Calculated properties

[DFT (PBEsol)] trigonal ordered Al0.5In0.5WO4 (P-3m1, trigonal) (remark: without LO-TO splitting): highest zone-center phonon frequency = 1024 cm-1
[hybrid DFT (HSE06)] stannite copper cadmium tin sulfide, pressurized to 6 GPa: lattice constant a = 5.492 Å, lattice constant c = 10.59 Å, density = 5.059 g/cm³, mean distance to the nearest neighbour = 2.314 Å, shortest distance from Cd to its first shell of neighbours = 2.486 Å, longest distance from Cd to its first shell of neighbours = 2.486 Å; vs experimental value: Cu2CdSnS4 (stannite, I-42m) at ambient pressure: a = 5.586, c = 10.834 Å (300 K); Cu2CdSnS4 (tetragonal, I-42m) at ambient pressure: density 4.77 g/cm³ (X-ray density)
[r2SCAN+D3(BJ)] tetragonal C2HgN2 (I-42d, tetragonal), pressurized to 1.5 GPa: volume = 18.2 Å³/atom; vs experimental value: C2HgN2 (I-42d) at ambient pressure: volume 20.90 Å³/atom (diffraction)
[BLYP] monoclinic YN2 (C2/c, monoclinic): volume = 13.3 Å³/atom
[PBEsol+DMFT] hexagonal CoTiSi (P-62m, hexagonal): largest lasting moment of a d shell in the paramagnet = 0.173 μB, largest instantaneous moment of a d shell = 1.608 μB, mass enhancement of the quasiparticles = 1.292
[hybrid DFT (HSE06)] tetragonal NiPtFe (I4mm, tetragonal), biaxial ε∥ = +2.4%, (110) plane (remark: doubtful: it relaxed to a cell whose proportions differ from the given one's by over 8%): lowest optical phonon at the zone centre (negative if imaginary) = 123.2 cm⁻¹
[DFT (r2SCAN)] SrMg4AsP7 (P1) (remark: doubtful): mean electronic relative permittivity = 10.09, long-wavelength refractive index (mean over directions) = 3.176
[DFT (PBEsol)] orthorhombic SnAu2MgCa (F222, orthorhombic): density of states within about 0.4 eV of the Fermi level = 0.504 states/eV per atom, highest zone-centre vibration of the computed cell = 260.6 cm⁻¹